Calculated properties

| Crystal | Space group | Case | experiment | Theory | Remark | Result |
|---|---|---|---|---|---|---|
| zincblende gallium bismide | F-43m | -1% biaxial strain in the (110) plane | - | PET-MAD-S 1.6 (machine-learned potential) | - | lowest zone-centre optic mode frequency (negative when imaginary) 188.4 cm⁻¹ |
| SnSiGe2 | I-42d | -1% uniaxial strain along [001] | - | B3PW91 | - | calculated minimum direct band gap 1.100 eV |
| Nb | Im-3m | - | volume 18.07 Å³/atom (diffraction) | CHGNet 0.3.0 (machine-learned potential) | - | volume 18.5 Å³ per atom |
| CsAu (caesium auride) | Pm-3m | -1.5% uniaxial strain along [111] | unstrained CsAu (Pm-3m): volume 38.60 Å³/atom (293 K, diffraction) | LDA | - | volume 33.1 Å³ per atom |
| SnHf2SiO8 | I-4m2 | - | - | PBEsol | - | lowest zone-centre optic mode frequency (negative when imaginary) 48.00 cm⁻¹ |
| WSe2 (tungsten(IV) selenide) | - | two-dimensional (2D) nanosheet, +2% biaxial strain in its plane | - | GFN1-xTB (tight binding) | - | calculated minimum direct band gap 1.746 eV |
| Al2GaScN4 | Pm | +5.4% shear strain between [001] and [010] | - | PET-OMAD-S (machine-learned potential) | - | strain energy 7.400 meV atom⁻¹; shear stress τ 3.803 GPa |
| In5Sc3N8 | P-4 | - | - | LDA | - | electron effective mass m* 0.34 m_e |
| NbW3Se8 | P-6m2 | - | - | GFN1-xTB (tight binding) | - | volume 18.6 Å³ per atom |
| TiSi (titanium monosilicide) | Cmmm | +0.5% biaxial strain in the (010) plane | - | MACE-MPA-0 (machine-learned potential) | - | volume 14.4 Å³ per atom |
| YScAlN3 | P3m1 | +0.8% uniaxial strain along [1-100] | - | PBE | - | a 3.226 Å; unit-cell parameter c 7.765 Å; mass density 4.841 g/cm3; mean nearest-neighbour distance 2.224 Å; shortest Y–neighbor distance in the first coordination shell 2.360 Å; longest center-to-vertex distance in the Y coordination polyhedron 2.372 Å |
| GaInSeTe | R3m | - | - | SevenNet-0+D3(BJ) (machine-learned potential) | - | K0 27 GPa |
| BiCd2Ba2AsF2 | P4mm | - | - | PBE | - | a 4.576 Å; unit-cell parameter c 9.861 Å; mass density 6.606 g/cm3; mean nearest-neighbour distance 2.787 Å; shortest Bi–neighbor distance in the first coordination shell 3.004 Å; longest center-to-vertex distance in the Bi coordination polyhedron 3.004 Å |
| In3BP2As2 | Cm | - | - | GFN1-xTB (tight binding) | without LO-TO splitting | highest-frequency Γ mode without LO–TO splitting 635 cm⁻¹ |
| GaB5P3As3 | P3m1 | - | - | r2SCAN | - | average DOS within approximately ±0.4 eV of the Fermi level 0.115 states/eV per atom |
| AlGaIn2As4 | I-4 | - | - | PBEsol | - | a 5.884 Å; unit-cell parameter c 11.71 Å; mass density 5.126 g/cm3; mean nearest-neighbour distance 2.505 Å |
| Ti4ZrN5 | I4/mmm | - | - | GFN1-xTB (tight binding) | - | volume 9.4 Å³ per atom |
| ZrSSe | C2/m | -0.75% uniaxial strain along [010] | - | PBE+D3(BJ) | - | strain energy 0.483 meV atom⁻¹; σ (uniaxial, tension positive) -0.896 GPa |
| ScAl2N3 | Cm | -1.2% uniaxial strain along [100] | - | PBE | - | longest center-to-vertex distance in the Sc coordination polyhedron 2.138 Å; mean ε_trans 0.336 % |
| ScCoTe | P42/mmc | - | - | SevenNet-l3i5 (machine-learned potential) | - | relative energy vs. F-43m ordering 352.0 meV atom⁻¹ |
| Sc2LuLaO6 | P4/mmm | - | - | r2SCAN | - | mass density 6.405 g/cm3; mean nearest-neighbour distance 2.163 Å; a 4.018 Å; unit-cell parameter c 8.028 Å; mean bond length between the Lu site and its 12 nearest neighbours 2.809 Å |
| FeAuOSe | Cmme | - | - | r2SCAN | - | average DOS within approximately ±0.4 eV of the Fermi level 0.548 states/eV per atom; largest local magnetic moment (spin contribution) 3.523 μB |
| Sc5In2N7 | I4/mmm | +2% biaxial strain in the (110) plane | - | r2SCAN | - | calculated minimum direct band gap 0.650 eV |
| YRbS2 | R-3m | - | YRbS2 (R-3m): band gap 4.04 eV (doped, band edge in photoluminescence excitation) | PBEsol | - | calculated band gap Eg 2.15 eV |
| GeTiO4 | P-3m1 | +0.75% uniaxial strain along [11-20] | - | PBEsol | - | a 5.737 Å; unit-cell parameter c 18.94 Å; mass density 2.258 g/cm3; mean nearest-neighbour distance 1.754 Å; shortest Ge–neighbor distance in the first coordination shell 1.737 Å; longest center-to-vertex distance in the Ge coordination polyhedron 1.744 Å |
| Sn5SbAs6 | Cm | - | - | LDA | - | formation enthalpy 0.02 eV atom⁻¹ |
| anti-rutile dititanium nitride | - | +0.5% biaxial strain in the (001) plane | - | PET-OMat-S (machine-learned potential) | - | strain energy 0.868 meV atom⁻¹; average of the two in-plane principal stresses (tension taken as positive) 2.244 GPa |
| CaBaAsI | Pmm2 | - | - | PBEsol | - | mass density 3.408 g/cm3; mean nearest-neighbour distance 2.955 Å; a 4.873 Å; lattice constant b 5.008 Å; unit-cell parameter c 7.571 Å; mean bond length between the As site and its 4 nearest neighbours 2.916 Å |
| Al8MoTi3 | Imm2 | -1% uniaxial strain along [100] | - | r2SCAN | - | calculated band gap Eg 0.00 eV |
| Al2BiLaO6 | P4/mmm | - | - | SevenNet-0 (machine-learned potential) | - | isotropic shear modulus μ (Hill approximation) 108.1 GPa; Hill Young's modulus EH 274.3 GPa; elastic modulus C11 309.7 GPa; elastic modulus C12 136.3 GPa; elastic modulus C13 138.8 GPa; elastic modulus C33 331.9 GPa |
| R8 elemental tin | - | - | - | revPBE+D3(BJ) | doubtful: it includes the strain energy of another functional's geometry | energy difference ΔE relative to the diamond-type (A4) structure 6.07 meV atom⁻¹ |
| GeSi4C5 | R3m | - | - | MACE-MPA-0 (machine-learned potential) | doubtful: it includes the strain energy of another functional's geometry | formation enthalpy 0.39 eV atom⁻¹ |